Computed values

In experiments on TiO2 (I41/amd), the thermal conductivity is 13.9 W/(m K) (film, 345 nm, in the basal plane, 295 K, beam-offset time-domain thermoreflectance). r2SCAN predicts that anatase TiO2 (space group I41/amd) (+1.5% shear strain between [100] and [001]) has a lowest ω_opt(Γ) (< 0 if imaginary) of 138.2 cm-1 and a basal-plane (⊥ c) lattice thermal conductivity at room temperature of 11.29 W m-1 K-1.

MACE-MPA-0 (machine-learned potential) gives MnNi5 (space group Cmmm, no. 65) a lowest ω_opt(Γ) (< 0 if imaginary) of 159.3 cm-1.